Computed values

We ran GGA-PBEsol on the (001) surface of YZrRh in Pnma and found that its electron work function is 3.0 eV.
When Ta2Al2Mg2O9 in P-3c1, #165 (temperature: 300) is calculated with r²SCAN, the c-axis phonon thermal conductivity κ_ph at room temperature (Boltzmann transport equation, r²SCAN meta-GGA) is 8.20 W m⁻¹ K⁻¹.
We ran r2SCANh on GeWO4 in P-421m and found that its static dielectric constant is 20.
We ran r²SCAN on Ga in Cmce and found that its average volume per atom is 19 Å³ per atom. As measured, it has a volume of 19.59 Å³/atom (diffraction).
We ran r²SCAN on Cu2RbPSe4 in P3121, #152 and found that its shear modulus of elasticity is 26 GPa and its Young's modulus is 64 GPa.
We ran r2SCAN+rVV10 on CsNa3Ga4Sb16 in Pm and found that its theoretical density is 5.32 g/cm^3, its E_hull (compound itself excluded from the hull) is 12 meV per atom and its E_coh per atom is 2.78 eV/atom.
When Al2CaSiS6 in Cmce, #64 is calculated with GGA-PBEsol, the average volume per atom is 22 Å³ per atom.
We ran r²SCAN on Nb2TaLiHO3 in P4/mmm, #123 and found that its average volume per atom is 10 Å³ per atom.
When Sn3Ti5 in P63/mcm, #193 is calculated with r²SCAN, the average volume per atom is 19 Å³ per atom. In the lab, it shows a volume of 19.13 Å³/atom (diffraction).
We ran Meep, on r2SCAN with the gap of HSE06 on ScBiCl6 in R3, #146 and found that its WGP extinction ratio at 193 nm is 49.5 dB and its wire-grid polarizer transmittance at 193 nm is 28 %.
When Li5SbO5 in C2/m, #12 is calculated with r²SCAN, the theoretical density is 3.69 g/cm^3, the E_hull (compound itself excluded from the hull) is -17 meV per atom and the E_coh per atom is 4.28 eV/atom.
We ran r2SCAN+rVV10 on BiAgBa2 in Cmcm, #63 and found that its theoretical density is 5.68 g/cm^3, its E_hull (compound itself excluded from the hull) is 200 meV per atom, its E_coh per atom is 3.18 eV/atom and its DOS at the Fermi level is 0.48 per eV per atom.
When HgCu2SiTe4 in I-4, #82 is calculated with perturbation theory (r2SCAN), the high-frequency dielectric constant ε_∞ used in the AMSET calculation is 13.2.
We ran the Boltzmann equation for a metal (r2SCAN, scaled by Ziman's formula, with PBEsol's spin-orbit correction) on AlTi2HfB8 in P6/mmm, #191 (spin-orbit: if heavy) and found that its ρ_ph(77 K) from Ziman's formula (r2SCAN, with any SOC correction) is 0.51 μΩ cm.
We ran r²SCAN on Ta3Nb3V2Ir8Ge8 in Pm and found that its maximum magnetic moment on an individual atom is 1.90 μ_B, its magnetization is 0.00 T, its abs(P(E_F)) is 0.00 % and its FM stabilisation energy against the most favourable competing order is -9 meV per magnetic atom.
When Hg2In4O2SeS4Cl2 in Pm is calculated with r2SCAN+rVV10, the theoretical density is 5.53 g/cm^3, the E_hull (compound itself excluded from the hull) is 43 meV per atom and the E_coh per atom is 3.34 eV/atom.
We ran r²SCAN on BaRu4B4 in P42/n and found that its theoretical density is 8.25 g/cm^3, its E_hull (compound itself excluded from the hull) is 74 meV per atom, its E_coh per atom is 6.06 eV/atom and its DOS at the Fermi level is 0.73 per eV per atom.
We ran r2SCAN+rVV10 on diindium pentatelluride(I) and found that its compression modulus is 19 GPa.
We ran r²SCAN on MoWFeBa3O9 in P4mm, #99 and found that its formation energy is -2.6 eV/atom.
We ran r²SCAN on CuSc2Si3 in P-6m2, #187 and found that its theoretical density is 4.02 g/cm^3, its E_hull (compound itself excluded from the hull) is 95 meV per atom, its E_coh per atom is 4.89 eV/atom and its DOS at the Fermi level is 0.41 per eV per atom.
When InCsSb4 in Pnma, #62 (temperature: 600, bands: hse06, carriers: electrons, doping: 19) is calculated with AMSET without the carriers' screening of phonons (r2SCAN's bands fitted to HSE06's, with spin-orbit coupling), the Fröhlich scattering rate for electrons in the pristine material at 600 K is 55.2 per ps and the n-type Seebeck coefficient S (10¹⁹ cm⁻³, 600 K, AMSET) is -260 μV K⁻¹.
We ran HSE on Ta3CaON5 in P31, #144 and found that its theoretical electronic band gap E_g with SOC included is 3.07 eV and its E_hull (compound itself excluded from the hull) is 73 meV per atom.
We ran r2SCAN's bands fitted to HSE06's (with spin-orbit coupling) on RhYTe in F-43m, #216 (temperature: 600, bands: hse06, carriers: holes, doping: 19) and found that its SOC-included HSE06 gap of the input bands is 0.87 eV.
When Be4Sr2BaSi4B4O21 in Pmn21, #31 is calculated with r²SCAN, the compression modulus is 98 GPa.
When Rh2NiY3 in Cmcm, #63 is calculated with r²SCAN, the electrical resistivity due to phonon scattering at room temperature in the direction of highest conductivity (r²SCAN plus any spin-orbit coupling correction) is 24.50 μΩ cm.
When CdAu2Pd3 in C2/m, #12 is calculated with r²SCAN, the formation energy is -0.3 eV/atom.
When the (010) face of rosickyite (sulfur) is calculated with r2SCAN+rVV10, the surface energy σ is 0.1 J m-2.
When CdCl2-type nickel dioxide is calculated with r²SCAN, the theoretical smallest direct gap is 1.68 eV.
When IrCaSi3 in I4mm, #107 is calculated with r²SCAN, the orientationally averaged coefficient of linear thermal expansion α_L at room temperature from fully quasiharmonic r²SCAN calculations is 10.8 ppm/K and the r²SCAN fraction of the positive part of CTE(300 K) compensated by modes with γ_i < 0 is 0.00 %.
We ran r²SCAN on Fe7Si6 in R-3, #148 and found that its shear modulus of elasticity is 153 GPa and its Young's modulus is 387 GPa.
We ran GGA-PBEsol on W3V in Fm-3m, #225 and found that its theoretical density is 16.69 g/cm^3, its E_hull (compound itself excluded from the hull) is -1 meV per atom and its DOS at the Fermi level is 0.43 per eV per atom.
When the (11-26) surface of Rb3Au3Zn4 in P-3m1 is calculated with DFT-LDA, the surface energy σ is 0.6 J m-2.